Computed values

Formula  Space group  Case  Functional  Remark  Result  experiment
Mn3Ni2  P4/mmm  -  DFT (PBEsol)  doubtful; without LO-TO splitting  maximum zone-center phonon frequency (no LO-TO splitting) 270 cm⁻¹  -
LaRhH6  R-3m  -  MACE-MPA-0 (machine-learned potential)  -  bulk elastic modulus 69 GPa  -
NaCuIn2Se4  Ama2  -  PBEsol+D3(BJ)  -  formation energy -0.44 eV per atom  -
ZrCo6Ge4Si2  P-6m2  -  PET-OMat-S (machine-learned potential)  without LO-TO splitting  maximum zone-center phonon frequency (no LO-TO splitting) 393 cm⁻¹  -
NaCa2Ga4  Immm  under biaxial strain of -2.25% in the (100) plane  vdW-DF-cx  -  DOS near E_F (about ±0.2 eV) 0.525 states/eV per atom  -
YIrFeB2  I-4m2  -  r2SCAN meta-GGA  -  formation energy -0.54 eV per atom  -
HfPd8  I4/mmm  uniaxial strain ε = +1% along [001]  r2SCAN meta-GGA  -  unit cell dimension a 8.327 angstrom; length of lattice vector c 3.986 angstrom; theoretical density 12.38 g/cm3; nearest-neighbor distance averaged over all atoms 2.763 angstrom; shortest Pd–neighbor distance in the first coordination shell 2.761 angstrom; d_max from Pd to its first coordination shell 2.812 angstrom  -
YLu2TaO7  Cmcm  -  r2SCAN meta-GGA  -  theoretical density 8.607 g/cm3; nearest-neighbor distance averaged over all atoms 2.078 angstrom; unit cell dimension a 7.354 angstrom; unit cell dimension b 10.37 angstrom; length of lattice vector c 7.408 angstrom; average nearest-neighbor distance at the 8-coordinate Y site 2.459 angstrom  -
Ca5Au4Pb  P4/mmm  -  LAK  doubtful: it includes the strain energy of another functional's geometry  formation energy -0.78 eV per atom  -
C9H5N  P-1  +1.5% biaxial strain in the (010) plane  r²SCAN+D3(BJ)  -  volume per atom 11.1 Å^3/atom  unstrained C9H5N (P-1): volume = 11.28 Å³/atom (120 K, diffraction)
YbB12  Fm-3m  -  PBEsol+D3(BJ)-ATM  -  lowest optical phonon frequency at Γ (imaginary shown as negative) 55.59 cm⁻¹  -
TaPt6Sn  P4/mmm  lattice parameters set to TaPt6Ga values  LAK  -  DOS near E_F (about ±0.2 eV) 0.438 states/eV per atom  -
Ca2SiTe4  P21/m  -  HSE06 hybrid DFT  -  theoretical direct gap E_g,dir 1.227 eV  -
Ge2Bi2Te5  -  sheet  r2SCAN meta-GGA  -  theoretical band gap E_g 1.04 eV  -
LiAg3C4N4S4  P1  -  DFT (PBEsol)  -  theoretical band gap E_g 2.70 eV  -
MnFe2Al3  Cmmm  external pressure of 6 GPa  PBEsol+DMFT  -  largest long-lived d-shell local moment in the paramagnetic state 2.312 Bohr magnetons; largest equal-time local magnetic moment of any d shell 2.733 Bohr magnetons  -
Mg2HfZrN4  P2/m  -1% biaxial strain in the (001) plane  MGGAC  -  direction-averaged hole mass m_h (harmonic mean) 0.506 m_e  -
La2CuO4  Cmce  +0.75% shear strain between [001] and [100]  AM05  -  DOS near E_F (about ±0.4 eV) 0.167 states/eV per atom  -
MnFe4Pt3  Pmm2  -  PBEsol+DMFT  not the ground state  largest long-lived d-shell local moment in the paramagnetic state 2.733 Bohr magnetons; largest equal-time local magnetic moment of any d shell 3.184 Bohr magnetons  -
nine-layer rhombohedral BaRuO3  -  under biaxial strain of +2% in the (0001) plane  MS1  -  DOS near E_F (about ±0.4 eV) 0.604 states/eV per atom  -
Zr4Ga3Al  Pmm2  -  r2SCAN meta-GGA  -  elastic Debye temperature θ_D 412.2 K  -
ZrTe5  Cmcm  uniaxial strain ε = +0.75% along [001]  r²SCAN+D3(BJ)  -  d_max from Zr to its first coordination shell 2.992 angstrom; avg. transverse strain ε_T -0.136 %  -
Ag2HgGeO4  Aem2  -  vdW-DF-cx  doubtful: it includes the strain energy of another functional's geometry  total energy with respect to the Fmm2-ordered phase -9.060 meV/atom  -
β-HgS  -  uniaxial strain ε = -2.4% along [111]  r2SCAN meta-GGA  -  strain energy 2.815 meV/atom; σ (uniaxial, tension positive) -1.427 GPa  -
In2AlSb2As  P3m1  -  DFT (PBEsol)  -  reflectivity at 589 nm 42.19 %; optical constant n at 589 nm 4.018; k at 589 nm 1.618; optical constant n at 193 nm 0.752; k at 193 nm 2.117  -
SnSeTe  C2/m  -  optB88-vdW  -  DOS near E_F (about ±0.2 eV) 0.536 states/eV per atom  -
TiMn2Te6  C2/m  +1.5% shear strain between [010] and [001]  rev-vdW-DF2  -  DOS near E_F (about ±0.2 eV) 0.570 states/eV per atom; spin polarization P close to the Fermi level -46.22 %; largest local magnetic moment (spin contribution) 2.665 Bohr magnetons; strain energy 0.328 meV/atom; shear stress τ 0.268 GPa  -
ZrGe2  P4/nmm  -  HSE06 hybrid DFT  doubtful: it includes the strain energy of another functional's geometry  total-energy difference E − E_P6222 163.3 meV/atom  -
NiAs-type NbS  P63/mmc  -  DFT (PBEsol)  -  volume per atom 15.1 Å^3/atom  volume = 15.42 Å³/atom (diffraction)
In2Pb7  P-31m  -  WC  doubtful  DOS near E_F (about ±0.2 eV) 0.436 states/eV per atom  -
BeZn4S3Se2  R3m  -  DFT (PBEsol)  -  C13 44.56 GPa; C33 147.1 GPa; C44 29.69 GPa; Poisson's ratio (Voigt–Reuss–Hill average) 0.304; isotropic aggregate V_P 5.169 km s⁻¹; isotropic aggregate V_S 2.744 km s⁻¹  -
LaRhAuGa2  P4/nmm  -  r²SCAN+rVV10  -  formation energy -0.78 eV per atom  -